First-principles data

PBEsol gives hexagonal Ti2Sn (P63/mmc, no. 194) (ε_[11-20] = +1.5%, uniaxial) a theoretical bandgap energy of 0.00 eV.
AK13 gives tetragonal Mg2SnSiN4 (I-42m, no. 121) a theoretical bandgap energy of 2.26 eV.
HSE06 gives monoclinic Y4SeTe5 (C2/m, no. 12) (biaxially strained by -1.2% in the (010) plane) (remark: doubtful) a theoretical bandgap energy of 0.26 eV.
HSE06+D3(BJ) predicts that orthorhombic TaNb2MoS8 (Pmm2, no. 25) (ε_[100] = -0.5%, uniaxial) has a theoretical bandgap energy of 0.00 eV.
HSEsol gives monoclinic YSbSe3 (Cc, no. 9) a theoretical bandgap energy of 0.65 eV.
PBEsol+U+D3(BJ) gives Ag2GeO3 (Cc) a theoretical bandgap energy of 0.53 eV. As measured, Ag2GeO3 (phase not stated) has a band gap of 1.8 eV.
r2SCAN predicts that cubic Cr6InP (Pm-3, no. 200) (in the unit cell of Cr6AlP) has a theoretical bandgap energy of 0.00 eV.
LDA predicts that triclinic C4H6Cl10Ge4 (P-1, no. 2) (ε_[010] = +0.5%, uniaxial) has a theoretical bandgap energy of 3.94 eV.
HSE06 gives orthorhombic Sc4SbS2 (Cmcm, no. 63) ((001) biaxial strain, ε∥ = -4.5%, ε⊥ = 0) a theoretical bandgap energy of 0.00 eV.
LDA predicts that cubic pyrochlore calcium pyrotantalate (biaxially strained by +2% in the (001) plane) has a theoretical bandgap energy of 2.35 eV.
r2SCAN gives rhombohedral Sn7S2Se2Te3 (R-3m, no. 166) (biaxially strained by +1.2% in the (0001) plane) a theoretical bandgap energy of 0.00 eV.
PBEsol+DMFT gives tetragonal Hf3MnPd12 (P4/mmm, no. 123) (under +4.5% shear between [001] and [110]) a theoretical bandgap energy of 0.00 eV.
TM predicts that monoclinic C2H12Ga2N2 (P21/c, no. 14) (P = 8 GPa) has a theoretical bandgap energy of 4.33 eV.
PBEsol predicts that cubic MnFeRhGe (F-43m, no. 216) (biaxially strained by -0.8% in the (111) plane) has a theoretical bandgap energy of 0.00 eV.
r2SCAN predicts that hexagonal Pt3In2 (P63/mmc, no. 194) (ε_[1-100] = -3%, uniaxial) has a theoretical bandgap energy of 0.00 eV. Measurements on unstrained Pt3In2 (P63/mmc) find a band gap of 0 eV (a metal, no gap).
HSE06 gives rhombohedral Sc2SbS (R-3m, no. 166) (in the unit cell of Sc2BiS) a theoretical bandgap energy of 0.00 eV.
HSE06 predicts that monoclinic Ga2Al3AsSb4 (Cm, no. 8) (ε_[010] = -1%, uniaxial) has a theoretical bandgap energy of 1.12 eV.
HSE06 predicts that wurtzite magnesium sulphide (P63mc, no. 186) has a theoretical bandgap energy of 4.54 eV.
PBEsol gives monoclinic Pt2Cu3Au3 (Pm, no. 6) (ordering with Pm symmetry, 43% of pairs unlike) a theoretical bandgap energy of 0.00 eV.
HSE06 predicts that orthorhombic MgZn3Se2Te2 (Pmm2, no. 25) has a theoretical bandgap energy of 2.20 eV.
B3PW91 gives trigonal Al3P2As (P3m1, no. 156) (P = 2 GPa) a theoretical bandgap energy of 2.48 eV.
HSE06 predicts that tetragonal lithium metaaluminate (I-42d, no. 122) (I-4 configuration) has a theoretical bandgap energy of 6.96 eV.
revTPSS predicts that cubic TiCo4Ni (F-43m, no. 216) (remark: doubtful) has a theoretical bandgap energy of 0.00 eV.
SOGGA gives tetragonal VCr2Mn3 (P4/mmm, no. 123) a theoretical bandgap energy of 0.00 eV.